MgHgZn₂O₄ [Cm]
functional: MACE-MPA-0 (machine-learned potential)
volume: 13.7 Å³/atom

Bi₂Te [P4/nmm], at p = 1.5 GPa
functional: GFN1-xTB (tight binding)
volume: 26.4 Å³/atom

In₈Te₃Se₃S₂ [Pm]
functional: SevenNet-l3i5+D3(BJ) (machine-learned potential)
volume: 31.1 Å³/atom

anatase-type SnO₂
functional: r2SCAN
volume: 13.6 Å³/atom
observed: SnO2 (P42/mnm): volume 11.97 Å³/atom (diffraction)

MgCdGeSiO₆ [R3], -3% equibiaxial strain in (0001)
functional: PET-MAD-S 1.6 (machine-learned potential)
volume: 9.6 Å³/atom

Ba2SrTi3O9 [Pmm2], +0.5% uniaxial strain along [100]
functional: rigid-ion Morse (force field)
remark: doubtful
volume: 12.6 Å³/atom

InGaP₂ [P3m1], -2.4% equibiaxial strain in (0001)
functional: PBEsol
volume: 21.9 Å³/atom

chalcopyrite AgInTe₂
functional: PET-OMat-S (machine-learned potential)
volume: 35.1 Å³/atom
observed: volume 33.02 Å³/atom (diffraction)

Gd₃B₂O₆F₃ [C2/c]
functional: PBE+U
volume: 11.9 Å³/atom

VCo₂Pb [Fm3̄m]
functional: PBEsol
volume: 13.8 Å³/atom

InGa₂P₃ [Imm2]
functional: PBEsol
volume: 21.7 Å³/atom

HfSiO₄ [F4̄3m]
functional: LDA
volume: 22.6 Å³/atom
observed: HfSiO4 (I41/amd): volume 10.73 Å³/atom (diffraction)

CoAgAl₂ [P4/mmm], -3% equibiaxial strain in (001)
functional: PET-OMat-S (machine-learned potential)
volume: 13.9 Å³/atom

SnGe₅Se₂Te₄ [Cm], -2% [001] uniaxial strain
functional: LDA
volume: 24.8 Å³/atom

CsLaMoO₅ [P4/nmm], at p = 6 GPa
functional: PBEsol
volume: 16.2 Å³/atom

TaNb₄P₅ [P6̄m2]
functional: PBEsol
volume: 15.6 Å³/atom

Pb₂TiBiO₆ [Fm3̄m], at p = 4 GPa
functional: PBE
volume: 14.3 Å³/atom

H₂CdGeO₄ [Pm]
functional: PBEsol
volume: 8.9 Å³/atom

InAuO [P4/mmm]
functional: PBEsol
volume: 17.1 Å³/atom

In2Ga3NAs4 [R3m]
functional: PBE
volume: 23.8 Å³/atom

Sn3SiC4 [P-43m], +1.5% biaxial strain in the (001) plane
functional: PBE
volume: 14.9 Å³/atom

Sn₄C₃Ge [R3m]
functional: rev-vdW-DF2
volume: 19.0 Å³/atom

GaP [R3̄m]
functional: PBEsol
volume: 20.7 Å³/atom
observed: GaP (F-43m): volume 20.24 Å³/atom (diffraction)

Al₄As₃Sb [P3m1]
functional: PBEsol
volume: 24.4 Å³/atom

ScNbO4 [I41/a], at 5 GPa
functional: PET-OMat-S (machine-learned potential)
volume: 11.0 Å³/atom

normal spinel Fe₂TiO₄
functional: PBEsol
volume: 10.6 Å³/atom
observed: volume 11.14 Å³/atom (diffraction)

ZrTi₅N₆ [C2/m], -3% equibiaxial strain in (001)
functional: PET-OMat-S (machine-learned potential)
volume: 9.7 Å³/atom

Ba3ZrTi2O9 [P4mm], at 15 GPa
functional: PET-MAD-S 1.6 (machine-learned potential)
volume: 12.5 Å³/atom

SnSi₂ [P3m1]
functional: MACE-MPA-0 (machine-learned potential)
volume: 25.1 Å³/atom

WSn₂ [P6₄22]
functional: MACE-MPA-0 (machine-learned potential)
volume: 19.3 Å³/atom

NbWO5 [I4mm], at 20 GPa
functional: PBEsol
volume: 13.4 Å³/atom

Ge₅SiN₈ [F4̄3m], +3% [111] uniaxial strain
functional: PET-OMat-S (machine-learned potential)
volume: 10.2 Å³/atom